DFT results

* PdAu3Al (space group C2/m), (001) surface, 18.4 Å film: BEEF-vdW calculated bandgap energy 0.00 eV
* Y2S2Te (space group Immm): MS0 calculated bandgap energy 2.35 eV
* HgAsP (space group R3m, no. 160): HSE06 calculated bandgap energy 0.57 eV
* Ag₆Au₇ (space group R3̄m, no. 166), (101̄1) face, film thickness 9.3 Å: HSE06 calculated bandgap energy 0.00 eV
* Co₂Mo, film with its surfaces parallel to the (001) planes, film thickness ca. 8 Å, {0001} surface in the underlying hexagonal setting, Ni substitution at the outermost Co positions: HSE06 calculated bandgap energy 0.00 eV
* Ru6Al5P (space group Immm), (001) surface, 12.5 Å film: HSE12s calculated bandgap energy 0.00 eV
* C14 Laves phase Os₂Gd, (101̄0) face, film thickness 9.1 Å: PBEsol calculated bandgap energy 0.00 eV
* Pd2SeTe3 (space group P21): LDA calculated bandgap energy 0.00 eV
* TaNb2Si2 (space group P4/mbm), (100) surface, 13.4 Å film: HSE12 calculated bandgap energy 0.00 eV
* HfCu₂S₃ (space group C2/m, no. 12), (110) face, film thickness 10.8 Å: r2SCAN calculated bandgap energy 1.11 eV
* Co₂ZrMg (space group Fm3̄m, no. 225): v2-sregTM calculated bandgap energy 0.00 eV
* CdGaAsS (space group R3m), (11-20) surface, 12.1 Å film: HSE06 calculated bandgap energy 2.04 eV
* YBaNO (space group Pca2₁, no. 29), (010) face, film thickness 8.4 Å: HISS calculated bandgap energy 2.06 eV
* RaBa₃F₈ (space group Pm3̄m, no. 221): HISS calculated bandgap energy 9.31 eV
* ScAgO₂ (space group C2/m, no. 12): PBEsol calculated bandgap energy 2.19 eV [measured: ScAgO2 (R-3m): optical gap = 3.8 eV (powder, diffuse reflectance)]
* RhNi₂Cr (space group P4/mmm, no. 123): PBEsol calculated bandgap energy 0.00 eV
* MoTa₂Ti (space group Immm, no. 71), (010) face, film thickness 9.2 Å: HSE06 calculated bandgap energy 0.00 eV
* WNb₂SiGe (space group Pmc2₁, no. 26): HISS+SOC calculated bandgap energy 0.00 eV
* Pd₅PtGeSi₂ (space group Amm2, no. 38), (010) face, film thickness 16.7 Å: r2SCAN calculated bandgap energy 0.00 eV
* FeTlSe₂ (space group C2/m, no. 12), (100) face, film thickness 10.3 Å: HSE06 (remark: not the ground state; doubtful) calculated bandgap energy 0.00 eV [measured: bulk FeTlSe2 (C2/m): band gap = 0.68 eV (electrical conductivity vs temperature)]
* BaLi₂SiTe₄ (space group I4̄2m, no. 121), (100) face, film thickness 15.0 Å: LDA calculated bandgap energy 1.03 eV
* Ni₃Pt₄Ta₂, film with its surfaces parallel to the (001) planes, ≈8-Å-thick layer, indices in the ordered crystal's lattice basis: r2SCAN calculated bandgap energy 0.00 eV
* In₂CdCu₂Se₅ (space group Cm, no. 8), (010) face, film thickness 4.1 Å: PBEsol calculated bandgap energy 0.83 eV
* SnCdEu (space group P6₃mc, no. 186), (101̄0) face, film thickness 12.7 Å: HSE06 calculated bandgap energy 0.00 eV